Within GFN1-xTB (tight binding), CuAu-ordered GaAlAs2 (P-4m2) (-0.5% biaxial strain in the (001) plane) is found to have an energy relative to the unstrained cell of 0.300 meV/atom and a mean in-plane stress, positive in tension of -0.426 GPa.
ordered Ga0.25Sc0.75N (Pmmm) was studied in HSE06, where its calculated band gap equals 1.57 eV.
Within PBE, lead titanium tantalum oxide (Pb2TiTaO6) (P4/mmm) (-1% uniaxial strain along [100]) (remark: doubtful) is found to have a net magnetic moment of 0.07 μB per atom.
An isolated sheet of ZrSSe (+2% biaxial strain in its plane) was studied in r2SCAN, where its calculated band gap equals 1.19 eV.
AlBN2 (P3m1) was studied in MACE-MPA-0 (machine-learned potential), where its volume equals 8.3 Å³ per atom.
Within PBE, magnesium beryllium telluride (MgBeTe4) (P21/c) is found to have a lattice constant a of 6.782 Å, a lattice constant b of 6.842 Å, a lattice constant c of 6.830 Å, a density of 5.698 g/cm³, a mean distance to the nearest neighbour of 2.723 Å and a β of the conventional cell of 90.10 °.
Within PBEsol, barium aluminum hafnium oxide (BaAl2HfO6) (P4/mmm) (at 20 GPa) is found to have a volume of 9.5 Å³ per atom.
Within MACE-MPA-0 (machine-learned potential), the Ru-Cu-Al compound RuCuAl2 (Cmme) (-1.2% uniaxial strain along [100]) is found to have an energy relative to the unstrained cell of 1.960 meV/atom and a uniaxial stress, positive in tension of -3.949 GPa.
In4BrClI2 (Cm) (at 1 GPa) was studied in r2SCAN, where its volume equals 32.9 Å³ per atom.
Within r2SCAN+rVV10, Ba2ZrGeO6 (Amm2) is found to have a lowest optical phonon at the zone centre (negative if imaginary) of 98.95 cm⁻¹.
ordered Si0.5Ge0.5 (P-3m1) was studied in PBEsol, where its elastic constant C44 equals 43.33 GPa.
Within HSE06, brizziite (sodium antimonate) is found to have a calculated band gap of 4.50 eV. Experimentally, it has a band gap of 3.6 eV (ilmenite).
omega-zirconium was studied in EAM (force field), where its shear modulus (Hill average) equals 27.60 GPa, its Young's modulus (Hill average) equals 75.76 GPa, its elastic constant C11 equals 160.5 GPa, its elastic constant C12 equals 93.28 GPa, its elastic constant C13 equals 49.24 GPa and its elastic constant C33 equals 187.5 GPa. In the lab, it shows a shear modulus of 45.1 GPa (ultrasonic interferometry at 6.9-10.9 GPa) and a Young's modulus of 118.3 GPa (ultrasonic velocities).
calcium tin zirconium oxide (Ca2SnZrO6) (Fm-3m) (at 5 GPa) was studied in PBE0@PBE, where its calculated band gap equals 6.41 eV.
Within revPBE, tetragonal perovskite barium titanate (remark: doubtful: it includes the strain energy of another functional's geometry) is found to have an energy relative to the Pm-3m structure of -16.99 meV/atom.
Cd2BiAsS6 (P-31c) was studied in PBE, where its calculated band gap equals 0.23 eV.
LiAuI4 (P21/c) (+0.5% biaxial strain in the (001) plane) was studied in PBE+D3(BJ), where its mean electron effective mass equals 0.51 electron masses.
SnCdZn4O6 (Cm) was studied in LDA, where its calculated band gap equals 0.23 eV.
ordered Hf0.5Zr0.5C (R-3m) (+1% biaxial strain in the (0001) plane) was studied in r2SCAN, where its density of states within about 0.2 eV of the Fermi level equals 0.125 states/eV per atom.
Within PBEsol, CoNiO2 (R-3m) (+1.5% uniaxial strain along [0001], other dimensions held) is found to have a mean distance to the nearest neighbour of 2.070 Å, a shortest distance from Ni to its first shell of neighbours of 2.062 Å and a longest distance from Ni to its first shell of neighbours of 2.062 Å.
Within LDA, hexagonal cadmium selenide (+1.5% uniaxial strain along [11-20]) is found to have a volume of 27.4 Å³ per atom. Measurements on unstrained CdSe (P63mc) find a volume of 28.05 Å³/atom (diffraction).
platinum nickel silicide (PtNiSi2) (Pmn21) (+3% uniaxial strain along [010]) was studied in PBE, where its lattice constant a equals 3.448 Å, its lattice constant b equals 5.572 Å, its lattice constant c equals 5.835 Å, its density equals 9.181 g/cm³, its mean distance to the nearest neighbour equals 2.370 Å and its shortest distance from Ni to its first shell of neighbours equals 2.363 Å.
A sheet of GaS was studied in PW91, where its ionization potential equals 6.32 eV.
tungsten rhenium oxide (WReO6) (P4/mmm) was studied in MACE-MPA-0 (machine-learned potential), where its lowest optical phonon at the zone centre (negative if imaginary) equals -42.29 cm⁻¹.